First-principles data

- GaCo<sub>4</sub>Y (F-43m, No. 216): mBEEF near-Fermi-level density of states (DOS, window half-width ≈ 0.2 eV) 1.069 states/eV per atom, spin polarization near the Fermi level -52.12 %, largest atomic spin magnetic moment 1.337 μB; vs experimental value: GaCo4Y (alloy, P6/mmm): ordered moment = 0.9 μB (for Co, 293 K, neutron powder diffraction)
- Zn<sub>6</sub>Ir (Fm-3m, No. 225): PET-MAD-S 1.6 (machine-learned potential) frequency of the lowest Γ-point optical mode (negative values denote imaginary frequencies) 85.10 cm⁻¹
- RuCaSrH<sub>6</sub> (F-43m, No. 216): RPA@r2SCAN mixing energy relative to Sr<sub>2</sub>RuH<sub>6</sub> and Ca<sub>2</sub>RuH<sub>6</sub> in the Fm-3m structure 10.17 meV per atom
- Zn<sub>2</sub>Mg<sub>2</sub>S<sub>3</sub>Te (R3m, No. 160), +1.5% biaxial strain in the (0001) plane, other dimensions held: r2SCAN calculated E<sub>g</sub>^dir 0.828 eV
- Ga<sub>2</sub>Ni<sub>3</sub>Mn (P-3m1, No. 164), +0.75% biaxial strain in the (0001) plane: r2SCAN magnetic moment 0.78 μB/atom
- Cu<sub>2</sub>Rb<sub>2</sub>TeSe (Amm2, No. 38): PBEsol directional harmonic mean hole mass ⟨1/m<sub>h</sub>*⟩⁻¹ 0.487 m_0, Hill-averaged shear modulus G<sub>H</sub> 6.58 GPa, VRH Young's modulus 17.30 GPa, isotropic Poisson ratio (VRH) 0.314, polycrystalline longitudinal sound velocity 2.447 km/s
- InCdCsBr<sub>2</sub>Cl<sub>4</sub> (C2, No. 5), on the lattice of CsZnInBr2Cl4: r2SCAN frequency of the lowest Γ-point optical mode (negative values denote imaginary frequencies) 36.22 cm⁻¹, average high-frequency dielectric constant 2.824, n<sub>avg</sub> (long-wavelength limit, mean over directions) 1.681
- AlIn<sub>3</sub>Se<sub>6</sub> (R3, No. 146), +1.5% biaxial strain in the (0001) plane: r2SCAN elastic strain energy 4.633 meV per atom, ⟨σ<sub>∥</sub>⟩ (tension positive) 1.974 GPa
- MoPtAl2 (P4/mmm): r2SCAN (remark: doubtful: differences from other cells or methods may come from unequal k-meshes, smearings or other settings) frequency of the lowest Γ-point optical mode (negative values denote imaginary frequencies) 113.2 cm⁻¹
- Cu2HgIn2Se5 (Cm): MACE-MPA-0+D3(BJ) (machine-learned potential) formation energy per atom -0.36 eV per atom
- Zn<sub>4</sub>LuCa (F-43m, No. 216): PBEsol (remark: without LO-TO splitting) highest-frequency Γ mode without LO–TO splitting 214 cm⁻¹
- Al<sub>6</sub>Cu<sub>2</sub>RhPt<sub>3</sub> (I4mm, No. 107), +1% biaxial strain in the (001) plane: r2SCAN a 4.378 angstrom, lattice parameter c 17.38 angstrom, theoretical density 9.744 g/cc, mean distance to the closest neighbouring atom 2.602 angstrom, shortest Rh nearest-neighbour distance 2.609 angstrom, longest Rh bond length in the first coordination shell 3.096 angstrom
- ZrAuGa (F-43m): PBEsol conduction-band effective mass 0.37 m_0
- Ag2AuSn2 (P3m1), at 3 GPa: WC (remark: doubtful: the cells may differ in a second way, such as a distortion that only some of them made, so their differences needn't come from the stated change) frequency of the lowest Γ-point optical mode (negative values denote imaginary frequencies) 50.72 cm⁻¹
- B<sub>2</sub>Al<sub>4</sub>AsSb<sub>5</sub> (P3m1, No. 156), +2.25% shear strain between [0001] and [1-100]: M06-HF calculated E<sub>g</sub>^dir 4.756 eV
- VSe<sub>2</sub> (Pbca, No. 61), on the lattice of HfSe2: MACE-MPA-0 (machine-learned potential) frequency of the lowest Γ-point optical mode (negative values denote imaginary frequencies) -39.41 cm⁻¹
- SrLaZn3In (P3m1): r2SCAN (remark: without LO-TO splitting) highest-frequency Γ mode without LO–TO splitting 175 cm⁻¹
- Ag<sub>2</sub>Y<sub>2</sub>Se<sub>3</sub>S (Cm, No. 8), at 8 GPa: r2SCAN a 13.66 angstrom, cell length b 4.046 angstrom, lattice parameter c 6.758 angstrom, theoretical density 6.241 g/cc, mean distance to the closest neighbouring atom 2.580 angstrom, shortest Y nearest-neighbour distance 2.680 angstrom
- CuAg<sub>2</sub>AsS<sub>4</sub> (I-4, No. 82): r2SCAN conduction-band effective mass 0.13 m_0
- Lu<sub>2</sub>SbTe (R3m, No. 160): PBEsol B<sub>0</sub> 67 GPa
- HfSc<sub>2</sub>Te<sub>4</sub> (Cmmm, No. 65): r2SCAN formation energy per atom -1.22 eV per atom
- Al<sub>4</sub>Pt<sub>4</sub>RhIr (C2/m, No. 12): MACE-MPA-0 (machine-learned potential) Hill-averaged shear modulus G<sub>H</sub> 58.69 GPa, VRH Young's modulus 158.5 GPa, highest zone-center phonon frequency of the computed cell 361.2 cm⁻¹, mixing energy relative to RhPt<sub>2</sub>Al<sub>2</sub> and IrPt<sub>2</sub>Al<sub>2</sub> in the P-3m1 structure -0.130 meV per atom, isotropic Poisson ratio (VRH) 0.350, polycrystalline longitudinal sound velocity 4.483 km/s
- CoLaP (I4<sub>1</sub>md, No. 109), -0.8% biaxial strain in the (001) plane: HSE06 calculated electronic band gap 0.00 eV
- AcRbSeTe (R3m, No. 160): r2SCAN+D3(BJ) average high-frequency dielectric constant 4.776, n<sub>avg</sub> (long-wavelength limit, mean over directions) 2.185, signed birefringence (n<sub>ε</sub> − n<sub>ω</sub>) -0.254